r²SCAN+U predicts that Cr2MoO6 (space group P42/mnm) has a shear modulus of 109.3 GPa and a Young's modulus of 282 GPa.
r²SCAN+rVV10 gives stannite Cu2HgSiTe4 (space group I-42m) an energy of formation of -0.13 eV per atom.
HSE06 hybrid DFT predicts that Cr₃Li₄MoO₈ (space group R-3m, rhombohedral) has a calculated band gap of 2.99 eV.
r2SCAN meta-GGA predicts that NaCl-type hafnium monocarbide has an energy of formation of -1.09 eV per atom. In experiments on it, the formation enthalpy is -1.134 eV/atom.
HSE06 with spin-orbit coupling predicts that MgAgAs-type AuPbY has a band gap by HSE06 with spin-orbit coupling of 0.00 eV and an inversion energy by HSE06 (negative if inverted) of -0.30 eV.
r2SCAN meta-GGA predicts that ordered Na₀.₈Li₀.₂F (space group Imm2, orthorhombic) has a volume of 11.4 Å³ per atom.
r2SCAN meta-GGA predicts that LaRh3Pb2 (space group P6/mmm) has a volume of 21.2 Å³ per atom.
r2SCAN meta-GGA gives Li2NiGa4 (space group P4/mmm) (element: Li) a mean binding energy of Li in the voids of 0.51 eV per atom, a mean voltage on filling with Li of 0.51 V, a swelling on filling with Li of 6.5 %, an energy above rivals once filled with Li of 68 meV per atom and a size of the change of volume for each Li atom added of 6.9 Å³.
r²SCAN+rVV10 predicts that Ba₃O₇Os₂ (space group I4/mmm, tetragonal) has a density of 8.73 g/cm³, an energy above competing phases of 61 meV/atom, a cohesive energy of 5.82 eV/atom and a states at Fermi level of 0.20 per eV per atom.
evGW0 predicts that S₃SnTl₂ (space group P2₁/m, monoclinic) has a calculated band gap of 1.39 eV. When S3SnTl2 (C2/m) is measured, the band gap is 1.44 eV (indirect).
r2SCAN meta-GGA gives RhPtBi4 (space group C2/m) (no spin) a volume of 25.9 Å³ per atom.
r2SCAN meta-GGA gives Ba3CdN (space group Cmcm) an energy of formation of -0.39 eV per atom.
r2SCAN meta-GGA gives melilite-type Ge₂MgO₇Sr₂ an energy of formation of -2.61 eV per atom.
r²SCAN+rVV10 predicts that Mn2Fe2O5 (space group Cmcm) has a density of 5.56 g/cm³, an energy above competing phases of 50 meV/atom, a cohesive energy of 5.26 eV/atom and a states at Fermi level of 0.08 per eV per atom.
r2SCAN meta-GGA predicts that ILa₂Ni₂ (space group R-3m, rhombohedral) has an energy of formation of -0.77 eV per atom.
r2SCAN meta-GGA predicts that LuTl₃Zr₄ (space group I4/mcm, tetragonal) has a largest atomic moment of 0.48 μB, a magnetisation of 0.19 T, a size of the spin polarisation at Fermi level of 6 % and a lead of parallel spins over the best other order of 56 meV per magnetic atom.
r2SCAN meta-GGA predicts that YPt4Al4 (space group P4/nmm) has a density of 10.86 g/cm³, a cohesive energy of 5.70 eV/atom and a states at Fermi level of 0.488 per eV per atom.
DFT (PBE) predicts that F₁₂Li₂Mn₅ (space group C2/m, monoclinic) has a volume of 13.4 Å³ per atom.
GW (G₀W₀@r²SCAN) predicts that BaCl₆Sn (space group P6₃/m, hexagonal) (start: r²SCAN) has a calculated band gap of 5.39 eV.
HSE06 hybrid DFT predicts that C₃Cs₃N₃Pd (space group P-62m, hexagonal) has a calculated band gap of 2.99 eV.
r2SCAN meta-GGA predicts that LaPPd (space group P6₃/mmc, hexagonal) has a net moment of 0.00 μB per atom.
r2SCAN meta-GGA predicts that Ag2MnTeO6 (space group P-31c) has a net moment of 0.00 μB per atom.
r²SCAN+U predicts that CoFe₄MnO₈ (space group C2/m, monoclinic) has a net moment of 0.57 μB per atom. Experimentally, Co0.5Mn0.5Fe2O4 (Fd-3m) has a saturation moment per atom of 0.53 μB (nanostructure, 4.2 K, VSM to 12 T).
a study of an altermagnet's splitting in HSE06 (with r²SCAN+U's k-mesh correction) predicts that Ca₂CrO₆V (space group P2₁/c, monoclinic) (remark: from a coarse k-mesh) has a mean altermagnetic splitting in HSE06 of 0.014 eV.
r2SCAN meta-GGA gives AlTaTi (space group P6₃/mmc, hexagonal) an energy of formation of -0.35 eV per atom.
r2SCAN meta-GGA predicts that CrGaMgS₄ (space group Imma, orthorhombic) has a volume of 18.7 Å³ per atom.
r2SCAN meta-GGA predicts that niobium dioxyfluoride (space group P6/mmm, hexagonal) has a shear modulus of 75.3 GPa and a Young's modulus of 190 GPa.
r²SCAN+U gives F₆FeLi₂Na (space group Fm-3m, cubic) a calculated band gap of 3.95 eV.
r²SCAN+U predicts that Mo₂O₁₂Y₅ (space group C2/m, monoclinic) has an energy of formation of -3.34 eV per atom.
r²SCAN+rVV10 predicts that Cl₆K₃Y (space group Fm-3m, cubic) has an energy of formation of -2.40 eV per atom.
r²SCAN+rVV10 gives 3R-molybdenum ditelluride a density of 7.53 g/cm³, an energy above competing phases of -75 meV/atom and a cohesive energy of 3.97 eV/atom. Experiment gives MoTe2 (P63/mmc) a density of 7780 kg/m³ and a cohesive energy of 4.05 eV per atom (heats of formation).
r2SCAN meta-GGA gives CuEuNi₄ (space group P6₃/mmc, hexagonal) a net moment of 0.87 μB per atom.